PBEsol predicts that Ga4N3P [P-43m, #215] has a polycrystalline shear modulus in the Voigt-Reuss-Hill approximation of 80.12 GPa, an isotropic Young's modulus in the Voigt–Reuss–Hill (VRH) scheme of 203.3 GPa, a single-crystal elastic constant C11 of 215.9 GPa, a single-crystal elastic constant C12 of 111.9 GPa, a single-crystal elastic constant C44 of 107.0 GPa and a VRH Poisson's ratio of 0.269. PW91 gives Cs2InYBr6 [Fm-3m, #225] a calculated Eg^dir of 2.702 eV. As measured, Al2O3 (R-3c) has a volume of 8.50 Å³/atom (diffraction). PBE predicts that bixbyite alumina [Ia-3, #206] has a V/N of 9 Å3/atom. PBEsol gives MgCdZnSe3 [P3m1] a mass density of 5.967 g cm⁻³, a mean distance to the closest neighbouring atom of 2.703 Å, a lattice parameter along the a axis of 3.857 Å, a lattice parameter c of 9.483 Å and a mean bond length between the Se site and its 6 nearest neighbours of 2.732 Å. MACE-MPA-0 (machine-learned potential) gives zinc metastannate (ZnSnO3) [R32, #155] (remark: without LO-TO splitting) a highest phonon wavenumber at q = 0 (without LO–TO splitting) of 630 1/cm. LDA predicts that CdZnS2 [R3m, #160] has a V/N of 21 Å3/atom. When Al (Fm-3m) is measured, the C44 is 28.5 GPa (single crystal, 293 K, ultrasonic). revPBE predicts that Al [Fm-3m] has a single-crystal elastic constant C44 of 34.36 GPa. PBE+D3(BJ) gives NbSn2S3Se3 [P3m1] (-3% biaxial strain in the (0001) plane) an out-of-plane strain ε⊥ for the (0001) orientation of 2.087 %. r²SCAN gives GaBN2 [R3m, #160] (remark: without LO-TO splitting) a highest phonon wavenumber at q = 0 (without LO–TO splitting) of 1072 1/cm. GFN1-xTB (tight binding) gives Ti2V3MoN6 [P3m1, #156] (remark: doubtful: it relaxed to a cell whose proportions differ from the given one's by over 8%) a polycrystalline shear modulus in the Voigt-Reuss-Hill approximation of 74.32 GPa, an isotropic Young's modulus in the Voigt–Reuss–Hill (VRH) scheme of 198.9 GPa, a single-crystal elastic constant C11 of 324.2 GPa, a single-crystal elastic constant C12 of 209.7 GPa, a single-crystal elastic constant C13 of 118.6 GPa and a single-crystal elastic constant C33 of 319.3 GPa. PBE gives LuYCo4 [F-43m, #216] (uniaxial [110] strain of +2%) an electronic density of states near the Fermi level (within about 0.2 eV) of 1.109 states/eV per atom, a spin polarization near EF of -67.19 %, a maximum local spin moment of 1.164 μ_B, a strain energy per atom of 1.603 meV/atom and a uniaxial stress (+ tensile, − compressive) of 1.711 GPa. PBEsol gives SrPtSb [P-6m2, #187] (-0.75% isotropic strain within the (0001) plane) a calculated energy gap of 0.0 eV.